First-principles data

Task: estimate the r2SCAN result for V_Al^{0} in ScRhGaAl4 [P4/mmm] (periodic cell with 28 atoms).
Answer: DOS near E_F (about ±0.4 eV) 0.335 states/eV per atom

Q: What does MS1 give for La4Co2Zn2Cd [P2/m]?
A: The DOS near E_F (about ±0.4 eV) is 0.792 states/eV per atom.

Q: What does optB88-vdW give for Ge_Al in C15 ScAl2 (1 out of 16)?
A: The DOS near E_F (about ±0.4 eV) is 0.511 states/eV per atom.

Task: estimate the r2SCAN result for H_i^{0} in Ta3TiC3Si [Cm] (periodic cell with 24 atoms) (remark: doubtful: this method may have relaxed the cell to another structure than the given one).
Answer: DOS near E_F (about ±0.4 eV) 0.282 states/eV per atom

Task: estimate the HISS result for Pb_Ga in chromium gallium carbide MAX phase (1 out of 8).
Answer: DOS near E_F (about ±0.4 eV) 0.211 states/eV per atom, spin polarization ratio near the Fermi energy 46.23 %, net spin magnetic moment per cell 46.83 μ_B and maximum local spin moment 3.039 μ_B

Q: What does optB88-vdW give for Sr2MgIr4Ge3 [P-4m2]?
A: The DOS near E_F (about ±0.4 eV) is 0.377 states/eV per atom.

Task: estimate the PBEsol result for N_O (site 1 of 3) in CaRuBi2O8 [P2/m] (1 out of 16).
Answer: DOS near E_F (about ±0.4 eV) 0.453 states/eV per atom

Task: estimate the PBEsol result for Ge_In (5-fold site) in CsIn3 [I-4m2] (dopant: Ge, 11.1%).
Answer: DOS near E_F (about ±0.4 eV) 0.394 states/eV per atom

Q: What does PBEsol give for MnGa4 [Im-3m]?
A: The DOS near E_F (about ±0.4 eV) is 0.380 states/eV per atom and the maximum local spin moment is 1.078 μ_B.
As measured, MnGa4 (Im-3m) has an ordered moment of 0.8 μB (cubic PtHg4 type, for Mn, 1.5 K, neutron powder diffraction).

Q: What does r2SCAN+SOC give for Ti5In2Sb [I4/mmm]?
A: The DOS near E_F (about ±0.4 eV) is 0.846 states/eV per atom.

Task: estimate the r2SCAN result for V_Ga^{0} (site 2 of 3) in Mg2PdGa8 [P4/mmm] (periodic cell with 33 atoms).
Answer: DOS near E_F (about ±0.4 eV) 0.331 states/eV per atom

Task: estimate the optB86b-vdW result for Ag2CuSbS4 [I-42m].
Answer: DOS near E_F (about ±0.4 eV) 0.217 states/eV per atom